First-principles data

At the DFT (PBEsol) level, orthorhombic MnFe2Pt4Ni5 in Pmm2 (+1.5% [100] uniaxial strain) shows a cell length a of 3.719 Å, a cell parameter along the b axis of 3.664 Å, a c of 11.00 Å, a ρ_calc of 13.75 g/cm^3, an avg. NN distance r_NN of 2.537 Å and a shortest Ni–neighbor distance in the first coordination shell of 2.428 Å.
At the MACE-MPA-0 (machine-learned potential) level, orthorhombic InGaAlN3 in Cmc2_1 shows a softest optical mode frequency at q = 0 (negative if unstable) of 84.06 cm⁻¹.
According to DFT (PBE), V4AlTe8 in F-43m has a ρ_calc of 6.213 g/cm^3, an avg. NN distance r_NN of 2.639 Å, a cell length a of 11.02 Å and an avg. NN distance at the V site (9 neighbors) of 2.918 Å.
According to DFT (PBEsol), orthorhombic Li2Sr2CTe in Pmn2_1 (+1.6% [100] uniaxial strain) has a longest Te–X distance (X = first-shell neighbor) of 3.362 Å and a strain averaged over the two transverse directions of -0.582 %.
At the WC level, rhombohedral In3GaP4 in R3m shows a computed E_g^dir of 0.471 eV. Experiment gives In0.75Ga0.25P (P63mc) a band gap of 1.6 eV (nanostructure, 10 K, photoluminescence assigned to band-to-band emission).
At the DFT (PBE) level, Ti4CN3 in R-3m shows a density of states N(E) averaged over approximately E_F ± 0.2 eV of 0.356 states/eV per atom.
At the DFT (PBE) level, ScGaZnO4 in R3m (-1.5% uniaxial strain along [11-20]) shows a strain averaged over the two transverse directions of 0.492 %.
At the MACE-MPA-0 (machine-learned potential) level, orthorhombic Hf3Nb5N8 in Fmm2 (-3% biaxial strain parallel to (001)) shows a strain-induced change in total energy of 39.71 meV per atom and an average of the two in-plane principal stresses (tension taken as positive) of -19.93 GPa.
According to r2SCAN meta-GGA, orthorhombic AlW in Cmmm (using the TiW cell parameters) has a computed band gap of 0.0 eV.
At the HSE06@PBE level, h-BN in P63/mmc (+2.4% biaxial strain in the (0001) plane, other dimensions held) shows a computed band gap of 4.6 eV. Experimentally, unstrained BN (hexagonal, P63/mmc) has a band gap of 6.4 eV (approximate).
At the PET-OMat-S (machine-learned potential) level, monoclinic Ge3Si3N8 in Pm shows an enthalpy of formation of -0.6 eV/atom.
At the DFT (PBEsol) level, tetragonal IrAg2CuAl2 in P-4m2 (P = 16 GPa) shows a cell length a of 4.191 Å, a c of 5.362 Å, a ρ_calc of 9.264 g/cm^3, an avg. NN distance r_NN of 2.412 Å, a shortest Ag–neighbor distance in the first coordination shell of 2.390 Å and a longest Ag–X distance (X = first-shell neighbor) of 2.767 Å.